First-principles data

When BiSbI6 (space group R3) is calculated with PET-MAD-S 1.6+D3(BJ) (machine-learned potential), the mean atomic volume is 42 Å³ per atom.
When TiW (space group Cmmm) (biaxially strained by -1% in the (001) plane) is calculated with DFT-PBE, the lowest optical-branch frequency at the BZ center (negative for an imaginary mode) is 148.1 cm^-1.
We ran HSE06@PBE on In2S3 (space group Cc) and found that its calculated Eg is 2.5 eV. Experimentally, In2S3 (beta, tetragonal, I41/amd) has a band gap of 2.0 eV (single crystal, optical absorption).
When TlSbO3 (space group R-3) is calculated with HSE06@PBE, the calculated Eg is 3.2 eV.
We ran DFT-PBE on TaMo7 (space group P2/m) and found that its average of the 8 shortest interatomic distances from the Ta site is 2.766 Å.
When a sheet of GaTe is calculated with DFT-PBEsol, the EA is 3.8 eV.
We ran DFT-PBE on In6P5As (space group Cm) (remark: doubtful: the gap is so narrow that the bands may be inverted) and found that its harmonic average of the effective mass of holes over crystal directions is 0.068 m_0.
We ran DFT-PBE on a 2D slab of WMoSe4 and found that its EA is 5.0 eV.
When Sn3SiO8 (space group Pmmm) (biaxially strained by +1% in the (010) plane) is calculated with DFT-PBE, the effective mass of electrons is 0.18 m_0.
When Sn4PtSe10 (space group P-3m1) (+1% [11-20] uniaxial strain) is calculated with rev-vdW-DF2, the electronic DOS in a window of about ±0.4 eV centered on the Fermi energy is 0.170 states/eV per atom, the energy relative to the unstrained structure is 0.655 meV/atom and the σ_uniaxial (tensile > 0) is 0.817 GPa.
When TiPtS2Se2 (space group C2/m) (lattice parameters set to SnPtS2Se2 values) is calculated with PBE+D3(BJ), the electronic DOS in a window of about ±0.2 eV centered on the Fermi energy is 0.320 states/eV per atom.
We ran PBE0@PBE on K3Ta2NbO9 (space group P4/mmm) (sheared by +6.75% between the [100] and [001] axes) and found that its calculated Eg is 4.1 eV.